Computed values

crystal	symmetry	case	method	theoretical Eg^dir [eV]	lab value
HfSSe	C2/m, no. 12	-	HSE06@PBE	1.628	-
Sr2PbO4-type Cd₂SnO₄(010) slab	-	slab thickness = 5.0 Å	PBEsol	0.944	-
chalcopyrite MgSiN₂(110) slab	-	slab thickness = 9.8 Å	HSE06@PBE	4.057	MgSiN2 (Pna21): smallest direct gap = 6.35 eV (film, optical transmittance)
aragonite-type SrCO₃	-	-	HSE06@PBE	6.541	-
wurtzite CdTe	-	-	PBEsol	0.510	CdTe (P63mc): band gap = 1.47 eV (film, UV-Vis absorption)
Pd₃P₂S₈	P3̄m1, no. 164	2D sheet, layer count 1	PBE0@PBE	3.711	-
ordered Sn₀.₅Ge₀.₅S	Pmc2₁, no. 26	2D sheet, N = 4 layers	HSE06@PBE	1.379	-
Ca₄Bi₂O(100) slab	I4/mmm, no. 139	slab thickness = 4.7 Å	r2SCAN	0.820	-
wurtzite MgTe	-	-	HSE06@PBE	3.280	band gap = 3.49 eV (β, wurtzite, direct)
InGa2Sb3	Imm2	(100) surface, 4.4 Å film	PBE	1.386	-
alpha-MgCl₂	R3̄m, no. 166	-	HSE06@PBE	6.962	band gap = 7.5 eV (estimated from Cl K X-ray emission and absorption spectra)
ordered Sn₀.₃₇₅Ge₀.₆₂₅S₀.₅Se₀.₅	Pm, no. 6	-	r2SCAN+rVV10	1.136	-
BP	-	(110) thin film, ~11 Å thick	PBE0@PBE	2.590	-
monoclinic LaTaO4	P21/c	-	PBE	3.667	-
ordered Sn₀.₂₅Si₀.₇₅(112̄0) slab	R3m, no. 160	hydrogen-terminated film, 12.2 Å thick	HSE06	1.498	-
Ba₂YNbO₆(110) slab	Fm3̄m, no. 225	slab thickness = 6.0 Å	HSE06@PBE	3.704	bulk Ba2YNbO6 (Fm-3m): band gap = 3.8 eV (powder, diffuse reflectance)
B₂NP(112̄0) slab	P3m1, no. 156	slab thickness = 7.2 Å	PBE	1.173	-
SnGe	F-43m	(110) surface, 4.3 Å film, hydrogen-capped	PBEsol	1.830	-
GaAlS3	C2/m	(001) surface, 6.9 Å film	HSE06@PBE	3.106	-
NaBiS₂(010) slab	Fdd2, no. 43	slab thickness = 8.7 Å	HSE06@PBE	1.319	NaBiS2 (alloy, Fm-3m): band gap = 1.4 eV (nanostructure, optical absorption)
Ge₂BiSb₃Te₈	Pm, no. 6	-	LDA	0.305	-
In₆Te₂Se₃S	Cm, no. 8	2D sheet, N = 2 layers	PBE+D3(BJ)	1.103	-
SnGe4STe4	Cm	(010) surface, 6.3 Å film	LDA	0.636	-
ordered GaP₀.₄As₀.₆	R3m, no. 160	-	HSEsol	1.714	GaP0.4As0.6 (alloy, F-43m): band gap = 1.91 eV (300 K)
chalcopyrite AgGaTe₂(110) slab	-	slab thickness = 6.7 Å	HSE06	1.644	bulk AgGaTe2 (chalcopyrite, I-42d): band gap = 1.35 eV
2H-MoTe₂	P6₃/mmc, no. 194	2D sheet, layer count 1	LDA (VWN)	1.084	bulk MoTe2 (P63/mmc): smallest direct gap = 1.06 eV (spectroscopic ellipsometry)
InBNP	R3m	(11-20) surface, 6.8 Å film	HSE06	1.270	-
In2SeS	Pm	sheet, 1 layer	PBE+D3(BJ)	1.831	-
ordered W₀.₅Mo₀.₅Se₂	Pmma, no. 51	-	HSEsol	1.616	W0.5Mo0.5Se2 (alloy, P63/mmc): smallest direct gap = 1.6 eV (80 K, reflectance)
ZrGeTe₄(110) slab	Cmc2₁, no. 36	slab thickness = 3.9 Å	PBE0@PBE	2.864	-
Sb₂SeTe₂	Cm, no. 8	2D sheet, N = 2 layers	r2SCAN+rVV10	0.531	bulk Sb2SeTe2 (R-3m): band gap = 0.34 eV (296 K, optical transmission)
ordered InTe₀.₅Se₀.₂₅S₀.₂₅	Pm, no. 6	2D sheet, layer count 1	HSE06@PBE	2.149	-